ScSbSe2Te, sheet | DFT-PBE | computed band gap 0.64 eV
Zn2Cd2Se3Te (space group P3m1) | HSE06@PBE | computed band gap 1.35 eV
InGaAl2N4 (space group Ama2) | PBE0@PBE | computed band gap 3.65 eV
In2GaAlS6 (space group Cm) | HSE06@PBE | computed band gap 2.00 eV
half-Heusler TaFeSb, -0.5% biaxial strain in the (001) plane | GW (G₀W₀@PBE) | computed band gap 0.56 eV; vs measured: unstrained TaFeSb (F-43m): band gap = 0.53 eV (room-temperature FTIR reflectance)
thallium chloride (TlCl) (space group Cmcm) | DFT-PBE | computed band gap 2.23 eV; vs measured: TlCl (cubic, Pm-3m): band gap = 3.2 eV
ZrSe2 (space group P-3m1) | DFT-HSE06 | computed band gap 0.60 eV; vs measured: band gap = 1.12 eV (single crystal, optical absorption)
lanthanum hexaboride (LaB6) (space group Pm-3m), on the lattice of EuB6 | revPBE | computed band gap 0.00 eV
rubidium hexafluoroarsenate (RbAsF6) (space group R-3), -2.4% uniaxial strain along [0001] | GW (G₀W₀@PBE) | computed band gap 10.12 eV
CdZnIn4O8 (space group F-43m) | DFT-PBE | computed band gap 0.99 eV
La2YLuO6 (space group Cm) | RPBE | computed band gap 4.22 eV
MgZn2S2Se (space group P3m1) | SCAN | computed band gap 2.35 eV